First-principles data

| Crystal | Space group | Case | Method | Calculated Eg^dir [eV] | expt. |
|---|---|---|---|---|---|
| Sr2MgGe2O7 melilite | - | uniaxial strain ε = -0.5% along [001] | DFT (PBEsol) | 3.744 | - |
| BaSrHf2O6 | No. 123 | (001) in-plane biaxial strain of -3% | DFT (PBEsol) | 3.722 | - |
| Bi4S3Te3 | No. 8 | (100) in-plane biaxial strain of +2.4% | HSE06@PBE | 0.569 | unstrained Bi2Te1.5S1.5 (alloy, R-3m): band gap = 0.2 eV (ARPES at 10-80 K) |
| InY2AlN4 | No. 115 | uniaxial strain ε = +0.5% along [100] | HSE06@PBE | 1.813 | - |
| C3Si | No. 115 | - | HSE06 hybrid DFT | 2.822 | - |
| C | No. 148 | - | TPSS | 4.943 | C (diamond, Fd-3m): smallest direct gap = 7.4 eV (single crystal, 300 K, type IIa, optical) |
| GeBiInSe4 | - | sheet | DFT (PBEsol) | 0.563 | - |
| HfGeO4 | No. 166 | - | GW (G0W0@PBE) | 3.169 | - |